Calculated properties

Compound & Space group & System & Method & Result & lab value \\
\hline
(1 0 $\bar{2}$) double perovskite Ca$_3$TeO$_6$ surface & - & - & DFT-r2SCAN & surface energy 1.25 J/m2 & - \\
c-ZrO$_2$ & - & - & DFT-r2SCAN & volume 11.0 Å³/atom & volume 11.34 Å³/atom (diffraction) \\
BaZnGaO & P4/nmm, No. 129 & - & DFT-r2SCAN & calculated band gap 0.00 eV & - \\
AlNbReO$_6$ & Cmmm, No. 65 & spin polarization neglected & DFT-r2SCAN & formation energy -2.52 eV/atom & - \\
Tm$_2$ZrNi$_2$ & P$\bar{1}$, No. 2 & - & BEEF-vdW & volume 20.5 Å³/atom & - \\
Cs4K3Ge13 & P3m1 & (10-11) surface & DFT-r2SCAN & surface energy 0.07 J/m2 & - \\
type-I clathrate Ge & - & - & DFT-HSE06 & calculated least direct gap 1.90 eV; calculated band gap with spin-orbit coupling 1.85 eV & - \\
W$_3$Se$_4$S$_2$ & Cmcm, No. 63 & - & HSE06+D3 & formation energy -0.73 eV/atom & - \\